Calculated properties

## CaPtBi (space group #62)
r2SCAN+rVV10 results
photon-energy span of the hyperbolic band: 0.00 eV
CIELAB chroma: 2
CIE L*: 73
a* value: 1
yellowness (b*): 2
smallest eigenvalue of the plasma frequency tensor: 2.87 eV

## Zr₄CuGe (space group #97)
DFT (r2SCAN) results
crystal density: 7.06 g/cc
energy above the lowest-energy combination of other phases: 28 meV/atom
cohesion energy: 5.53 eV atom⁻¹
total DOS at the Fermi energy: 1.21 per eV per atom

## AgTiO(BO₃) (space group #173)
DFT (r2SCAN) results
E_form: -2.2 eV atom⁻¹

## strontium subnitride (space group #166)
DFT (r2SCAN) results
E_form: -0.7 eV atom⁻¹

## TaOICl (space group C2/m)
r2SCAN+rVV10 results
volume: 24 Å^3/atom

## La₃In₃SnTe₇ (space group #146)
r2SCAN, of the electrons alone, at long wavelengths results
birefringence Δn: 0.073
refractive index: 3.520

## perovskite CsCaH3 (space group Pm-3m)
r2SCAN+rVV10 results
crystal density: 3.05 g/cc
energy above the lowest-energy combination of other phases: 5 meV/atom
cohesion energy: 2.54 eV atom⁻¹

## CaTiN₂ (space group #129)
r2SCAN+rVV10 with independent particles and HSE06's gap, at long wavelengths results
long-wavelength birefringence in the independent-particle approximation: 0.076
zero-frequency IPA refractive index n(0): 2.61

## CdSb₈As (space group #156), no spin
r2SCAN+rVV10 results
E_form: 0.0 eV atom⁻¹

## CsIn3Ga2Te8 (space group C2/m)
r2SCAN+rVV10 results
net spin moment: 0.0 μB/atom

## Cr₂Se₂IBr (space group #40)
hybrid DFT (HSE06) results
computed band gap Eg: 0.6 eV

## AgNbMoO₆ (space group #113), gap: HSE06, wavelength: 589, thickness: 500
r2SCAN with independent particles and HSE06's gap, at 589 nm results
refractive index n at 589 nm (below the direct band gap): 2.53
Δn at 589 nm (for hν < direct Eg): 0.088

## YP₂O₆F (space group #24)
DFT (LDA) results
remark: without LO-TO splitting
maximum zone-center phonon frequency (no LO-TO splitting): 1315 1/cm

## L12 Zr₃Al
derived from r2SCAN and from Eliashberg theory (on PBEsol's linear response) results
superconducting thermodynamic critical field Bc at T = 0 K: 4 mT

## NbPS (space group #71)
DFT (r2SCAN) results
highest zone-centre vibrational wavenumber excluding the longitudinal-optical (LO) shift: 424 1/cm
lowest optical phonon frequency: 137 1/cm
RMS phonon frequency: 263 1/cm

## TaVFe₂Sb₂ (space group #160), temperature: 300
Boltzmann equation in PET-OMat (on a structure that the potential relaxed and DFT didn't) results
orientationally averaged κph at room temperature from the BTE with MLIP force constants: 10.50 W/mK
average isotopically pure lattice thermal conductivity at room temperature (BTE, machine-learning potential): 10.60 W/mK
mean relative phonon linewidth at room temperature (BTE, machine-learning potential): 0.6 %
MFP below which phonons contribute 50% of κ_lat at room temperature (ML potential, BTE): 56.4 nm

## Ca₄Ga₃Si₅ (space group #25)
DFT (r2SCAN) results
photon-energy span of the hyperbolic band: 0.00 eV
CIELAB chroma: 15
CIE L*: 63
a* value: -2
yellowness (b*): -15
smallest eigenvalue of the plasma frequency tensor: 3.00 eV

## TaNbS (space group P4/nmm)
r2SCAN+rVV10, for the best-conducting or the mean polarisation results
lowest plasmon energy for the electric field along the most conductive direction or averaged over directions: 22.35 eV

## ZnSiN2 (space group Pmc21)
a calculation of effective masses (r2SCAN on HSE06's structure, without spin-orbit coupling) results
smallest principal effective mass of holes: 0.52 m_0
maximum eigenvalue of the hole effective-mass tensor: 14.5 m_0
splitting between the top two valence bands at the VBM: 0.24 eV
r2SCAN minimum direct CB1–CB2 splitting near the CBM: 1.98 eV
minimum energy spacing between the highest and second-highest valence bands near the band edge: 0.07 eV

## Ni₃GaTe₂ (space group #194)
DFT (LDA) results
E_form: -0.3 eV atom⁻¹

## Sr₂InSbO₆ (space group #14), start: r²SCAN
GW (G0W0@r2SCAN) results
computed band gap Eg: 4.1 eV
measured: band gap = 4.2 eV (powder, diffuse reflectance)

## Mg₄V₃O₁₀(AsO₄) (space group #8)
DFT (r2SCAN) results
E_form: -2.6 eV atom⁻¹

## CsCO₂N₄ (space group #2)
DFT (r2SCAN) results
volume: 15 Å^3/atom
measured: volume = 15.01 Å³/atom (153 K, diffraction)

## Ba2S3 (space group Ibam)
r2SCAN+rVV10 results
net spin moment: 0.0 μB/atom